Compound & Space group & Case & Theory & Remark & Result & experiment \\
\hline
SrNi2As2 & I4/mmm & r2SCAN structure & HSE06 + Boltzmann transport with a constant mean free path & not checked against measurements & transverse orbital magnetoresistance ratio averaged over three axes for field times mean free path of 100 T nm 1.1 %; transverse orbital magnetoresistance ratio averaged over three axes for field times mean free path of 1000 T nm 31 %; ordinary (orbital) longitudinal magnetoresistance averaged over three axes at a field–mean-free-path product of 100 T nm 0.45 %; ordinary (orbital) longitudinal magnetoresistance averaged over three axes at a field–mean-free-path product of 1000 T nm 11 % & - \\
clean (101̄0) surface of AlN & - & reaction N2H4(g) → N2H3* + H* (dissociative adsorption; N2H3 goes to the Al atom and H to the N atom) at two bonded surface atoms (bare Al and bare N), surface supercell of 1.23 nm² & ωB97M-V//r2SCAN+rVV10 & not checked against measurements & ΔE_ads before reaction (negative if bound) -2.61 eV; E_rxn (product vs. separated reactants) -3.71 eV & - \\
single gas-phase pair of neutral Br and Ba atoms & - & lowest state found, classical two-body scattering using the repulsive portion of V(R), COM collision energy & scalar-relativistic CCSD(T) & not checked against measurements; less sure, as one determinant describes the pair poorly & momentum-transport cross section for collisions at 100 eV 5.80 Å²; momentum-transport cross section for collisions at 300 eV 3.48 Å² & - \\
amorphous InGaZnO4 of low density (5.24 g/cm³) & - & In atom (bonded to 5 O at 2.07 to 2.24 Å), defect-free, quenched sample 7 & LAK on r2SCAN geometries & such values missed their lab check, which had only other elements; a learned potential made the glass & ¹¹⁵In NMR quadrupolar coupling parameter C_Q 200 MHz & - \\
single gas-phase pair of neutral V and Br atoms & - & lowest electronic state identified & scalar-relativistic r2SCAN & - & E(HOMO) at a distance of 1.2 Å -4.03 eV; E(HOMO) at a distance of 1.3 Å -4.10 eV; E(HOMO) at a distance of 1.4 Å -3.83 eV; E(HOMO) at a distance of 1.5 Å -3.79 eV; E(HOMO) at a distance of 1.6 Å -3.35 eV; E(HOMO) at a distance of 1.8 Å -3.67 eV & - \\
CCCCHO/Ru(101̄1) adsorption system & - & - & RPBE//rev-vdW-DF2 & the same calculation in rev-vdW-DF2 missed its lab check & ΔE_form with CH₄, H₂O and H₂ gases as the energy reference 5.96 eV & - \\
ZnMe2 adsorbed on bare Rh(111) & - & coverage 1.01 per nm², reacted: split into ZnCH3 (on Rh) and CH3 (on Rh), 1 Zn-C bond opened & r2SCAN+rVV10 & - & summed Bader charge over the original adsorbate atoms 0.04 e; work function change upon adsorption -0.33 eV & - \\
the gas-phase reaction GeMe3F → GeMe2F + Me & - & - & CCSD(T)//PBE0-D3(BJ) & - & bond dissociation energy at 298 K (as an enthalpy) 346.0 kJ mol⁻¹ & - \\
O-doped wurtzite Al₀.₆₇Sc₀.₃₃N with O on 12.5% of anion sites and charge-compensating vacancies on 4.17% of cation sites & - & σ = 0, Al₃₀Sc₁₆N₄₂O₆ SQS (one configuration), homogeneous P reversal, wurtzite → h-BN-like → inverted wurtzite & r2SCAN+rVV10 & - & transition-state cell volume normalized per cation site 21.97 Å³; (c/a)_TS 1.291; computed energy gap (at the transition state) 2.42 eV & - \\
stack of amorphous HfO2 on monolayer WS2 & - & interface ID: 1 & TASK & one small model of the interface; the same calculation in HSE06 missed its lab check & valence band offset (VBM of monolayer WS2 less that of amorphous HfO2) 0.72 eV; conduction band offset (CBM of amorphous HfO2 less that of monolayer WS2) 2.82 eV & - \\
ScGe & Cmcm, No. 63 & - & DFT (PBEsol) & - & lattice parameter a 3.977 Å; lattice constant b 10.0007 Å; unit cell dimension c 3.7367 Å & a = 4.007, b = 10.06, c = 3.762 Å (powder, diffraction, on the paper's own axes) \\
AlH3Br adsorbed on Al-terminated Al3Ta(110) & - & - & rev-vdW-DF2 & this method missed its lab check & formation energy with Al(s), HBr(g) and H₂(g) as reference states -2.42 eV & - \\
Al(CH₂CHCH₂)Cl* → AlCl* + CH₂CHCH₂* on Al/Rh-terminated RhAl(110) & - & - & rev-vdW-DF2 & this method puts whole depositions too far uphill & surface reaction energy ΔE, each adsorbate in its own cell -0.37 eV & - \\
transition state for the gas-phase protolysis reaction SiH₂I₂ + HI → SiHI₃ + H₂ & - & on the singlet potential energy surface & ωB97X-D3(BJ) & - & incipient H–H bond length 0.90 Å; forming H···H Mayer bond order 0.45 & - \\
Te-I & - & substitutional antimony & r2SCAN+rVV10 with HSE06 band edges & this method missed its lab check & max. stable charge state q 0.00 e; lower end of the stable charge-state range -1 e & - \\
amorphous SiO₂ surface bearing 4.1 OH per square nanometer & - & etch step (*O)2Si(OH)2 + HF(g) → (*O)SiF(OH)2 + *OH (HF breaking the Si-O back bond; once the site has reacted with 1 H2O), initial d(Si-O) = 1.61, 1.63, 1.63, 1.63 Å at the reacting Si, 1.63 Å bond broken, cell area 1.45 nm² & r2SCAN+rVV10 & not checked against measurements; one patch of a glass that a learned potential made; one site of one small amorphous model; the surface is metastable, as it has a lower form & energy of adsorption before reaction (negative = favourable) -0.65 eV; energy of reaction (infinitely separated reactants to product) -0.44 eV; ΔE_rxn (separated reactants → product, best site found) -0.69 eV & - \\
a-Si₃N₄ surface bearing 4.3 NH₂ groups and 4.3 NH groups per nm² & - & reaction N-H* + MoO2(acac)2 → N-MoO2(acac)* + Hacac (MoO2(acac)2 = bis(acetylacetonato)dioxomolybdenum) at a full inhibitor layer of acetylacetone (enol) (bound by Hacac + NH2* → C5H7O2* + NH3; 3.4 per nm²), less one molecule per cell,, supercell area of 1.16 nm² & optB88-vdW//r2SCAN+rVV10 & not checked against measurements; its edge-sharing tetrahedra may be unusually reactive; one patch of a glass that a learned potential made; the slab has a lower form & transition-state energy relative to the separated reactants 0.73 eV; shift of the transition-state energy by the inhibitor, inhibited less uninhibited surface, each at its best site 1.38 eV; reaction energy with the products still adsorbed, referenced to the separated reactants -0.25 eV; overall energy change of reaction from isolated reactants to isolated products 0.22 eV & - \\
a-WO₃ with 4.1 OH/nm² (W native oxide model) & - & reaction HfCpCl3 → Hf(C5H5)Cl2* + Cl* (HfCpCl3 = trichloro(cyclopentadienyl)hafnium), 1.46 nm² slab cell, gas phase at 10 Pa & transition-state theory on r2SCAN+rVV10 & this method missed its lab check on sticking probabilities; one patch of a glass that a learned potential made; the product can fall back, so it assumes a further step that takes 1 s; with estimated vibrations & log10(net TOF / s⁻¹) at 150 °C, without competing reactions -15.0; log10(net TOF / s⁻¹) at 250 °C, without competing reactions -15.1; log10(net TOF / s⁻¹) at 350 °C, without competing reactions -15.2; log10(net TOF / s⁻¹) at 450 °C, without competing reactions -15.3 & - \\
MgO & Fm3̄m, No. 225 & lithium substitutional on magnesium, ground-state structure at each charge state q & HSE06 hybrid DFT & the supercell may bias an open shell's anisotropy; not checked against measurements & defect level E(+1/0) − E_v, hydrostatic strain with ΔV/V₀ = -1.5% 0.021 eV; defect level E(+1/0) − E_v, hydrostatic strain with ΔV/V₀ = +1.5% 0.057 eV; (+1/0) charge transition level above the VBM at -1% strain under uniaxial stress along [110], most favorable defect orientation 0.022 eV; (+1/0) charge transition level above the VBM at +1% strain under uniaxial stress along [110], most favorable defect orientation 0.015 eV & - \\
single gas-phase pair of neutral Nb and Ta atoms & - & state: lowest found, energy reference: free atoms & scalar-relativistic r2SCAN & not checked against measurements & interaction potential at an internuclear distance of 0.8 Å 595.0 eV; interaction potential at an internuclear distance of 0.9 Å 353.6 eV; interaction potential at an internuclear distance of 1 Å 211.2 eV & - \\
monoclinic HfO2 & P21/c & La on Hf's site next to interstitial H, net spin 1 μB at charge -1 and 0 μB at charge -2, in a metastable form at charge -1 & HSE06 hybrid DFT & one charge is never the lowest (negative U); such values missed their lab check & photoluminescence linewidth at 0 K for recombination of a conduction-band electron with the defect in charge state -1 0.56 eV & - \\
cubic La₂O₃ & Ia3̄, No. 206 & lithium interstitial, chemical potentials referenced to the elemental phases & HSE06 hybrid DFT & a lower state may be missing; not checked against measurements & formation energy (E_F = E_g/2) -1.15 eV; q minimizing the formation energy E_f(q) at E_F = E_g/2 above the VBM 1 e; formation energy (charge +1, Fermi level at VBM) -3.62 eV; formation energy (charge 0, Fermi level at VBM) 0.80 eV & - \\
amorphous Al₂O₃ bearing 7.2 OH groups per square nanometer & - & S atom (in a molecule with no bond to the surface; bonded to 3 F) of intact adsorbed SF4, 0.90 nm⁻² coverage & r2SCAN+rVV10 & one small patch, and a learned potential made the glass; the surface is metastable, as it has a lower form; partly dissociated, with a bond stretched by over 18%; at best metastable, as a reacted form is lower & d_min(S–F) 1.55 Å; d_max(S–F) 1.57 Å; vertical distance above the highest heavy atom of the adsorbate-free surface 0.4 Å & - \\
TiSi₂ & Fddd, No. 70 & zinc substitutional on titanium & r2SCAN meta-GGA & - & partial charge on zinc from Bader analysis 0.27 e; Zn site moment, m(Zn) 0.0 Bohr magnetons; V_rel 2.2 Å³; minimum Zn-Si distance 2.60 Å; minimum Zn-Ti distance 3.19 Å & - \\